Simulation summary

Q: What does hybrid DFT (HSE06) give for ZnGeO3 (space group C2/c)?
A: The least vertical distance from the electrons' band to the next, near its edge, in HSE06, up to 5 eV is 2.99 eV.

Task: estimate the DFT (r2SCAN) result for the (010) surface plane of Ba8SnO6 (space group Amm2).
Answer: work function 2.14 eV

Task: estimate the DFT (r2SCAN) result for Nb3AlC2 (space group P63/mmc).
Answer: net magnetic moment 0.00 μB/atom

Task: estimate the DFT (r2SCAN) result for the (010) surface plane of Mg2CdTe3 (space group Cc).
Answer: surface energy 0.33 J/m2

Q: What does DFT (r2SCAN) give for LiMn6Si6 (space group P6/mmm)?
A: The largest atomic moment is 2.34 μB, the magnetisation is 0.93 T, the size of the spin polarisation at Fermi level is 30 % and the lead of parallel spins over the best other order is 31 meV per magnetic atom.

Q: What does r²SCAN+rVV10 give for MoIn26P27 (space group F-43m)?
A: The formation energy is -0.31 eV/atom.

Task: estimate the DFT (r2SCAN) result for a neutral nitrogen vacancy in MgAl2ZrN4 (space group P-3m1).
Answer: change of the net moment by a vacancy 0.00 μB

Task: estimate the DFT (r2SCAN) result for the (110) surface plane of AcNiC2 (space group Pmc21) (NM calculation).
Answer: work function 2.43 eV

Q: What does DFT (r2SCAN) give for the (010) surface of CaLa2ZrO6 (space group P21/c)?
A: The adsorption energy of whole H2 in r2SCAN is -0.14 eV.

Q: What does DFT (r2SCAN) give for cubic antiperovskite La3AlN?
A: The surface energy of the lowest termination of the easiest face is 0.78 J/m² and the work function of the lowest termination of the easiest face is 2.71 eV.

Task: estimate the hybrid DFT (HSE06) result for In3SbSe3 (space group Pm).
Answer: calculated least direct gap 1.54 eV and calculated band gap with spin-orbit coupling 1.33 eV

Task: estimate the r²SCAN+rVV10 result for a neutral sulfur vacancy in Ba7PoS6 (space group R-3) (S-rich conditions).
Answer: formation energy 4.94 eV

Task: estimate the DFT (r2SCAN) result for the (102) surface of MgZnSe4 (space group P21/c).
Answer: surface energy 0.42 J/m2

Q: What does DFT (r2SCAN) give for the (011) surface plane of Pb2As2O7 (space group Imma)?
A: The surface energy is 0.17 J/m2.

Q: What does DFT (PBEsol) give for NbSbO5 (space group P21/c)?
A: The net magnetic moment is 0.00 μB/atom.

Q: What does DFT (r2SCAN) give for Y3Si4 (space group Cmcm)?
A: The surface energy of the lowest termination of the easiest face is 0.93 J/m² and the share of Si in the easiest face as seen from above is 65 %.

Q: What does hybrid DFT (HSE06) give for Bi25VO40 (space group C2)?
A: The calculated band gap with spin-orbit coupling is 2.67 eV.

Task: estimate the r²SCANh result for PbCu16Zn8Si7Te16S16 (space group P2).
Answer: calculated band gap 0.87 eV

Task: estimate the DFT (r2SCAN) result for the (130) surface plane of Zr4GeN2 (space group Cmcm).
Answer: work function 3.52 eV

Task: estimate the the study of doping limits (r²SCAN, against HSE06's band edges) result for ordered Ge0.5Si0.5 (space group P21).
Answer: n-type doping limit below the conduction-band bottom -0.61 eV and p-type doping limit above the valence-band top -1.55 eV

Q: What does the study of a defect in HSE06 (with r²SCAN's lattice and size correction) give for a hydrogen interstitial defect in CuAlTe2 (space group Pna21)?
A: The defect's donor level by HSE06, below the conduction-band bottom is 1.71 eV, the defect's acceptor level by HSE06, above the valence-band top is 0.51 eV, the defect's deepest level by HSE06, from the nearer band edge is 0.51 eV and the formation energy of interstitial H⁺ at the valence-band top, from H2 gas, by HSE06 is 1.45 eV.

Task: estimate the DFT (r2SCAN) result for La4CuGaAs2F2 (space group C2/m).
Answer: density 6.17 g/cm³, energy above competing phases 30 meV/atom, cohesive energy 5.06 eV/atom and states at Fermi level 0.29 per eV per atom

In experiments on CuMoO4 (P-1), the volume is 12.68 Å³/atom (diffraction).
Q: What does r²SCAN+U give for CuMoO4 (space group P42/m)?
A: The volume is 22.6 Å³/atom.

Q: What does DFT (r2SCAN) give for Zr12ZnAl3 (space group Im-3m)?
A: The formation energy is -0.27 eV/atom.

Task: estimate the r²SCAN+rVV10 result for B4AsP3 (space group I-42m).
Answer: bulk modulus 164 GPa

Task: estimate the hybrid DFT (HSE06) result for ScAl3C3 (space group P63/mmc).
Answer: net magnetic moment 0.00 μB/atom

Q: What does DFT (r2SCAN) give for the (01-18) surface plane of ZrTa2C2 (space group R-3m)?
A: The work function is 3.53 eV.

Task: estimate the DFT (r2SCAN) result for Cu3MoAsSe3 (space group R3m) (elements: metals) (remark: another defect is cheaper).
Answer: energy of the cheapest swap of two unlike atoms 2.58 eV

Q: What does SCAN give for TlBa2F7 (space group R-3)?
A: The net magnetic moment is 0.00 μB/atom.

Task: estimate the r²SCAN+U+rVV10 result for the (001) surface of CuReO4 (space group I41/a).
Answer: surface energy 0.24 J/m2

Q: What does DFT (r2SCAN) give for TiMo2Sn (space group P4/nmm)?
A: The formation energy is -0.04 eV/atom.

Task: estimate the DFT (r2SCAN) result for Pt2Bi3 (space group R-3c).
Answer: density 12.99 g/cm³, energy above competing phases 69 meV/atom, cohesive energy 3.85 eV/atom and states at Fermi level 0.43 per eV per atom